| crystal | space group | system | method | result | measured |
|---|---|---|---|---|---|
| orthorhombic Be31FeO32 | No. 42 | - | r2SCAN0 | ΔHf -3.0 eV/atom | - |
| monoclinic Ga2Se3 | - | - | r2SCAN+rVV10 | shear modulus μ 25 GPa; Young's modulus of elasticity 61 GPa | Ga2Se3 (F-43m): Young's modulus = 60.5 GPa (Berkovich nanoindentation) |
| tuite (Ca3(PO4)2) | - | - | DFT-HSE06 | computed energy band gap 7.5 eV | - |
| orthorhombic BaYCuSe3 | No. 63 | - | r2SCAN+rVV10 | total (electronic + ionic) dielectric constant 14 | - |
| YRhZn | Pnma | - | DFT-r2SCAN | magnetization M 0.0 Bohr magnetons per atom | - |
| scheelite-type ThGeO4 | - | (001) slab | DFT-r2SCAN | ionisation energy 7.0 eV | - |
| hexagonal MnPd3Ge2 | No. 189 | (0001) slab | DFT-r2SCAN | surface energy γ 1.4 J m⁻² | - |
| tetragonal SrCu9Si2 | No. 141 | (110) slab | DFT-r2SCAN | surface energy γ 1.3 J m⁻² | - |